Simulation summary

Compound; Space group; Case; Theory; Remark; Result; experiment
Ac2CoRhO6; R-3; -; r2SCAN+U; -; formation energy -2.5 eV per atom; -
KB6; Pm-3m; -; PBEsol, Reuss's bound at 300 K; -; Reuss bulk modulus at 300 K by PBEsol 132 GPa; -
ThTe; Pm-3m; -; DFT (PBEsol); -; computed band gap 0.0 eV; -
Ta2Cd2Mg2O9; No. 165; -; DFT (r2SCAN); -; "density 7.21 g/cm³; energy above competing phases 6 meV/atom; cohesive energy 5.76 eV/atom"; -
MgMo2Si4; I4/mmm; -; DFT (r2SCAN); -; formation energy -0.2 eV per atom; -
Ni6SiTe2; No. 107; -; r2SCAN, for the best-conducting or the mean polarisation; -; energy of the lowest plasmon for the best-conducting or the mean polarisation 19.17 eV; -
orthorhombic AlLi3F6; -; -; DFT (r2SCAN); -; magnetic moment 0.0 μB per atom; -
Ga2Cu2Te3S; No. 42; -; r2SCAN+rVV10; -; formation energy -0.4 eV per atom; -
Al2BaSi2; No. 63; -; DFT (r2SCAN); -; "share of sunlight that a flat surface absorbs 53 %; plasmonic quality −ε1/ε2 at 300 nm 0.54; reflectance at 300 nm 61 %; transmittance of daylight through a film 10 nm thick 18 %; contrast of the reflectance between polarisations at 300 nm 4 points"; -
scheelite-type LuVO4; I41/a; -; DFT (r2SCAN); -; "electronic permittivity 4.84; lowest optical vibration 114 cm⁻¹; highest vibration at Γ, with the longitudinal shift 915 cm⁻¹; width of negative permittivity between 770 and 1250 cm⁻¹ 101 cm⁻¹"; -
Al2In2Si3O10; No. 43; gap: G0W0; the Bethe-Salpeter equation (on r2SCAN's bands); -; "binding energy of the lowest singlet exciton by the Bethe-Salpeter equation 1.126 eV; height of the first bright exciton above the lowest singlet 0.000 meV; separation of the lowest singlet from the first that isn't dark 0.000 meV; total oscillator strength of the first bright exciton 2.73 per nm³; best-polarised oscillator strength of the first bright exciton 8.2 per nm³; height of the lowest singlet exciton above the lowest triplet 1136.0 meV"; -
SrZn4Al; Cmmm; compare: mixture; RPBE; -; "volume in RPBE 20.07 Å³ per atom; formation energy in RPBE -0.213 eV per atom"; -
YRbO2; No. 166; -; hybrid DFT (HSE06); -; computed band gap 5.2 eV; -
CsBa2Nb3O10; P4/mmm; -; hybrid DFT (HSE06); -; computed band gap 2.8 eV; band gap = 3.25 eV (powder, diffuse reflectance)
TlCs2AsI6; No. 12; -; r2SCAN+rVV10; -; "density 4.89 g/cm³; cohesive energy 2.51 eV/atom"; -
Be13Mg; No. 226; -; r2SCAN, for the best-conducting or the mean polarisation; above a zero of ε1 at 0.73 eV that is too damped to count; energy of the lowest plasmon for the best-conducting or the mean polarisation 18.01 eV; -
CaSb3O4I3; No. 8; -; optB86b-vdW; -; magnetic moment 0.0 μB per atom; -
RbTlSb2Te4; P2/m; -; r2SCAN+rVV10; -; "density 6.16 g/cm³; energy above competing phases 7 meV/atom; cohesive energy 2.77 eV/atom"; -
Be4ThLaSi4; No. 123; -; DFT (r2SCAN); -; magnetic moment 0.0 μB per atom; -
SnTaS2; P-6m2; -; DFT (PBEsol); -; "logarithmic mean energy of the phonons that couple 11.7 meV; London penetration depth without defects 53 nm; coherence length without defects 3668 nm; product of λ and the phonons' mean square energy 129 meV²"; -
Au2V3LiH4; No. 123; -; DFT (r2SCAN); -; volume 10 Å³ per atom; -
K2P2S6; No. 71; -; an independent-particle absorption spectrum (r2SCAN+rVV10, shifted to HSE06's gap); -; "birefringence at 589 nm 0.259; refractive index at 589 nm 2.21; computed height of the onset of absorption above the band gap 0.28 eV"; -
BiIn3Li; No. 160; -; r2SCAN+rVV10; -; magnetic moment 0.0 μB per atom; -
PbCsF3; No. 160; -; r2SCAN+rVV10; -; "density 5.11 g/cm³; energy above competing phases 227 meV/atom; cohesive energy 3.83 eV/atom"; PbCsF3 (Pm-3m): density = 6 g/cm³
RbAuI4O12; No. 1; -; r2SCAN, of the electrons alone, at long wavelengths; -; "refractive index 1.962; birefringence 0.315"; -
NH4Cl phase III; -; -; r2SCAN+rVV10; -; computed least direct gap 5.78 eV; -
SrS3; No. 113; -; HSE06+D3; -; computed band gap 2.6 eV; -
Sn12As2P7; No. 156; -; DFT (r2SCAN); -; formation energy 0.0 eV per atom; -
WSi; No. 198; -; DFT (PBEsol); -; "density 12.36 g/cm³; states at Fermi level 0.56 per eV per atom"; -
SnRh2Li; No. 225; -; DFT (r2SCAN); -; volume 15 Å³ per atom; -
SrMgAsH; P3m1; temperature: 600, doping: 20; a constant relaxation time in r2SCAN with spin-orbit coupling; -; "Seebeck coefficient with 10²⁰ electrons per cm³ at 600 K from the bands alone -234 μV/K; Seebeck coefficient with 10²⁰ holes per cm³ at 600 K from the bands alone 141 μV/K"; -
HgK4C16; No. 164; wavelength: 633, thickness: 10; PBEsol, for the best-conducting or the mean polarisation; -; energy of the lowest plasmon for the best-conducting or the mean polarisation 2.37 eV; -